DFT results

formula; space group; case; functional; remark; result; measured
SbGaSe2Te; R3m; sheet, 1 layer; PBE+D4; doubtful; IP 4.3 eV; -
InSe(001) surface; Pnnm; 10.3 Å slab; HSE06@PBE; -; electron affinity (EA) 4.7 eV; InSe (layered, R3m): electron affinity = 4.45 eV (few layers)